{"compound": "Zr₅Sn₃N", "space_group": "No. 193", "method": "r²SCAN", "average volume per atom [Å³/atom]": 19.9}
{"compound": "GaMoO₃", "space_group": "No. 15", "method": "Boltzmann equation in r2SCAN+U", "relative contribution of phonon coherences to the lattice thermal conductivity at room temperature (BTE, r2SCAN+U) [%]": 2.62, "mean fractional phonon linewidth ⟨Γ/ω⟩ at room temperature from r²SCAN+U [%]": 1.1}
{"compound": "Gd3CuO6", "space_group": "P-1", "system": "temperature: 300", "method": "Boltzmann equation in r2SCAN+U", "mean fractional phonon linewidth ⟨Γ/ω⟩ at room temperature from r²SCAN+U [%]": 2.7, "relative contribution of phonon coherences to the lattice thermal conductivity at room temperature (BTE, r2SCAN+U) [%]": 12.55}
{"compound": "TlIBr", "space_group": "Pnna", "method": "HSE06", "computed energy band gap [eV]": 1.92}
{"compound": "NdAgZn₂", "space_group": "No. 62", "method": "r²SCAN", "average volume per atom [Å³/atom]": 19.9}
{"compound": "Ga₂GeTe", "space_group": "No. 122", "method": "r2SCAN, for one domain at 0 K", "absolute value of the piezoelectric charge constant d33 along the c axis [pC/N]": 0.0}
{"compound": "HfTiCN", "space_group": "No. 160", "method": "r²SCAN", "elastic shear modulus [GPa]": 195, "elastic modulus (E) [GPa]": 470}
{"compound": "Na₆SnBr₈", "space_group": "No. 225", "method": "HSE06", "average volume per atom [Å³/atom]": 29.4}
{"compound": "In₂AsP", "space_group": "No. 115", "method": "r2SCAN+rVV10", "formation energy from the elements [eV atom⁻¹]": -0.35}
{"compound": "Sc₆Ir₂O", "space_group": "No. 14", "method": "r²SCAN", "ρ [g cm⁻³]": 6.65, "energy above the lowest-energy combination of other phases [meV/atom]": 35, "cohesive energy per atom [eV atom⁻¹]": 5.88, "density of states at the Fermi level [per eV per atom]": 0.72}
{"compound": "InTi₃Se₆", "space_group": "No. 164", "method": "r2SCAN+rVV10, from the optical spectrum", "intraband plasma frequency [eV]": 2.51}
{"compound": "zinc sulphide", "space_group": "No. 180", "method": "AMSET without the carriers' screening of phonons (r2SCAN's bands fitted to HSE06's, with spin-orbit coupling)", "AMSET electron drift mobility at T = 600 K [cm² V⁻¹ s⁻¹]": 74, "maximum n-type power factor at 600 K (AMSET) [μW/(cm K²)]": 3.6, "S (AMSET, ne = 10¹⁹ cm⁻³, T = 600 K) [uV/K]": -180, "zT_max (n-type, 600 K, assumed κ_lat)": 0.18, "electron mobility μe at 600 K along the second-highest-mobility axis (AMSET) [cm² V⁻¹ s⁻¹]": 75, "inverse electron lifetime due to polar phonons in the impurity-free crystal at 600 K [per ps]": 119.7}
{"compound": "Ag₂CuMnO₄", "space_group": "No. 12", "system": "temperature: 300, grain: 20", "method": "r2SCAN+U", "four-phonon contribution to the total scattering rate of heat-carrying phonons at room temperature (BTE, r2SCAN+U) [%]": 16.6, "phonon mean free path at 50% cumulative lattice thermal conductivity at room temperature (BTE, r2SCAN+U) [nm]": 31.1}
{"compound": "LaCuSi", "space_group": "No. 194", "method": "r2SCAN+rVV10", "compression modulus [GPa]": 89}
{"compound": "AlGeO₃", "space_group": "No. 12", "method": "r²SCAN", "ρ [g cm⁻³]": 4.62, "energy above the lowest-energy combination of other phases [meV/atom]": 16, "cohesive energy per atom [eV atom⁻¹]": 5.64}
{"compound": "MgPd8", "space_group": "I4/mmm", "method": "r²SCAN", "hyperbolic window width ΔE [eV]": 0.00, "chroma": 4, "L*": 86, "a* (+ red, − green)": 0.00, "CIE b*": 4, "lowest principal plasma energy [eV]": 5.46}
{"compound": "vanadium monoxide", "space_group": "No. 59", "method": "HSE06, on the structure from r2SCAN+U", "high-frequency dielectric constant (HSE06)": 5.52}
{"compound": "SrBi₂", "space_group": "No. 63", "method": "r2SCAN+rVV10", "net spin moment [μB/atom]": 0.00}
{"compound": "TlPaO₃", "space_group": "No. 221", "method": "GGA-PBEsol", "elastic shear modulus [GPa]": 58, "elastic modulus (E) [GPa]": 155}
{"compound": "NbRhGe", "space_group": "No. 62", "method": "r2SCAN, for the best-conducting or the mean polarisation", "remark": "above a zero of ε1 at 0.14 eV that is too damped to count", "energy of the first plasmon for the polarisation of highest conductivity or averaged over polarisations [eV]": 21.78}
{"compound": "Cu₃O₂(BO₃)", "space_group": "No. 14", "method": "r2SCAN+U", "phonon mean free path at 50% cumulative lattice thermal conductivity at room temperature (BTE, r2SCAN+U) [nm]": 20.8, "four-phonon contribution to the total scattering rate of heat-carrying phonons at room temperature (BTE, r2SCAN+U) [%]": 11.1}
{"compound": "ScCo₃C", "space_group": "No. 221", "method": "r²SCAN", "formation energy from the elements [eV atom⁻¹]": -0.17}
{"compound": "rhombohedral neodymium aluminate", "method": "Boltzmann equation in r2SCAN", "wave-like tunneling fraction of the lattice thermal conductivity at room temperature from the Boltzmann transport equation with r2SCAN [%]": 7.65, "ratio of κL in the most conductive direction to that in the least conductive at room temperature (Boltzmann transport, r²SCAN)": 1.53, "minimum over directions of the lattice thermal conductivity κl at room temperature from r2SCAN Boltzmann transport [W/(m·K)]": 6.64, "mode-averaged phonon linewidth normalized by frequency at room temperature with the r2SCAN meta-GGA [%]": 2.3, "r²SCAN-calculated mean κph at room temperature [W/(m·K)]": 7.81, "experiment": "thermal conductivity = 7.5 W/(m K) (295 K)"}
{"compound": "Mn2Co", "space_group": "Cmcm", "system": "(151) surface", "method": "r²SCAN", "surface energy σ [J m⁻²]": 2.31}